Calculated properties

* ordered MoS0.75Te1.25 [Cm, no. 8]: LDA computed band gap 0.51 eV
* NaGe3P3 [Pmc2_1, no. 26], -2% (001) biaxial strain: HSE03 computed band gap 1.56 eV; vs lab value: unstrained NaGe3P3 (Pmc21): optical gap 2.06 eV (at an unstated temperature, by diffuse reflectance)
* LaOBiS2, sheet, +0.8% biaxial strain in its plane: HSE06@PBE computed band gap 1.33 eV
* NaSb [F-43m]: GGA-PBEsol computed band gap 0.00 eV; vs lab value: NaSb (P21/c): band gap 0.82 eV
* Sn2SeO3 [R-3m, no. 166]: HSE06@PBE computed band gap 2.67 eV
* copper lead zirconium selenide (Cu2PbZrSe4) [Pm, no. 6]: GGA-PBEsol (remark: doubtful: the gap is so narrow that the bands may be crossed or inverted) computed band gap 0.13 eV
* hafnium tungsten boride (HfWB) [P3m1, no. 156], lattice fixed to that of HfWC: r²SCAN computed band gap 0.00 eV
* tetragonal BTO: GLLB-SC computed band gap 3.76 eV; vs lab value: band gap 3.05 eV (approximate value)
* Ga2Al2Sb3As [R3m, no. 160]: GGA-PBE computed band gap 0.16 eV
* 2H-tungsten ditelluride: GW (G0W0 from LDA) computed band gap 1.11 eV; vs lab value: WTe2 (1T' monolayer, Pmn21): band gap 0.06 eV (monolayer, film, ARPES)
* ordered Cd0.5Zn0.5S [P3m1, no. 156], +1% (10-10) biaxial strain: HSE06@PBE computed band gap 2.23 eV
* Pb2MnS3 [C2/m], -0.8% biaxial strain in the (100) plane: GGA-PBEsol computed band gap 0.00 eV